First-principles data

zinc oxide(10-10) surface, 5.7 Å film; PBE0@PBE; computed electronic band gap 3.7 eV [experimental value: bulk ZnO (P63mc): band gap 3.24 eV (powder, diffuse reflectance)]
Zr2NiZnGe2 in Immm, (010) surface, 3.8 Å film; DFT-PBEsol; electron work function 4.0 eV
rock-salt tin selenide(001) surface, 12.0 Å film; DFT (r2SCAN); computed electronic band gap 0.9 eV [experimental value: bulk SnSe (Pnma): band gap 0.86 eV (300 K, indirect)]
wurtzite CdO in P63mc, neutral Cu interstitial, 36-atom cell, O-rich; DFT-PBEsol; ΔEf 1.1 eV
PbSnSe2 in P1, neutral Se-on-Pb antisite (site 3 of 3), 24-atom cell; DFT (r2SCAN); computed highest occupied to lowest unoccupied eigenvalue gap 0.126 eV
cadmium telluride(110) surface, 11.3 Å film; revPBE+D3; electron affinity 3.5 eV [experimental value: CdTe (F-43m): electron affinity 4.28 eV (p-type)]
Co2AlSi2(0001) surface in P-3m1, 4.6 Å film; DFT-PBE; surface energy per unit area 1.5 J/m²
Janus SnSSe in P3m1; DFT (LDA) (remark: doubtful); hole effective mass mh* harmonically averaged over directions 0.634 m0
BP in P-6m2, sheet, 2 layers; rev-vdW-DF2 (remark: doubtful); ionization energy 5.4 eV
ruthenium(10-10) surface, 11.8 Å film; DFT-PBE; surface energy per unit area 3.0 J/m²
ordered FeGe0.5Si0.5 in P-6m2, substitutional Ga on the Si site (site 1 of 3), 1 in 9; DFT-PBEsol; density of states within about 0.4 eV of the Fermi energy 0.764 states/eV per atom; spin polarization near the Fermi level -56.93 %; total spin moment ms of the cell 21.93 Bohr magnetons; largest local spin magnetic moment μ_spin 1.296 Bohr magnetons
InGa4P5 in R3m, (11-20) surface, 5.9 Å film; DFT-PBEsol; ionization energy 5.4 eV
SrMgSe2 in P4/mmm; revTPSS (remark: doubtful: it includes the strain energy of another functional's geometry); enthalpy of formation -1.6 eV per atom
zinc silicon nitride in R3m, substitutional Al on the Si site, 1 in 7; DFT-PBEsol (remark: doubtful); total spin moment ms of the cell 0.083 Bohr magnetons; largest local spin magnetic moment μ_spin 0.012 Bohr magnetons
WSSe, neutral S vacancy in a sheet, 36-atom cell; rSCAN (remark: doubtful); electron affinity 4.5 eV
Sb4AsTe4Br in Cm; vdW-DF-cx (remark: doubtful: the gap is so narrow that the bands may be inverted); hole effective mass mh* harmonically averaged over directions 0.152 m0
CGe4Si7 in Cm, neutral interstitial Ge, 36-atom cell; DFT (LDA); density of states within about 0.4 eV of the Fermi energy 0.087 states/eV per atom
ScNbS2Se2 in P3m1, substitutional Cl on the Se site (next to 3 Sc), 25% Cl; DFT (LDA) (remark: doubtful); density of states within about 0.4 eV of the Fermi energy 0.544 states/eV per atom
Fe3Co in Immm; EAM (force field); VRH shear modulus G 75.09 GPa; Hill-averaged Young's modulus 197.9 GPa; νH 0.318; longitudinal sound speed in the polycrystalline material 5.872 km s⁻¹; polycrystalline shear wave velocity 3.035 km s⁻¹; ΘD (elastic) 447.8 K
LiMg2Sn(010) surface in Cm, 4.9 Å film; DFT (LDA); nearest-neighbor distance averaged over all atoms 2.940 Å; geometric slab thickness excluding atomic radii 3.503 Å; shortest nearest-neighbor distance 2.889 Å
AgCd in R-3m; DFT-PBEsol; V/N 18 A^3/atom [experimental value: AgCd (Pm-3m): volume 18.46 Å³/atom (diffraction)]
Fe5Ni in Cmmm, (010) surface, 18.1 Å film; DFT-PBE; electron work function 4.7 eV
rock-salt rubidium chloride(001) surface in Fm-3m, 6.5 Å film; DFT-PBEsol; nearest-neighbor distance averaged over all atoms 3.221 Å; geometric slab thickness excluding atomic radii 3.237 Å; shortest nearest-neighbor distance 3.221 Å
1T-tantalum disulfide in P-3m1; DFT (LDA); enthalpy of formation -1.2 eV per atom [experimental value: TaS2 (P63/mmc): formation enthalpy -354 kJ/mol, or -1.223 eV/atom (powder, Kubaschewski's thermochemical tables)]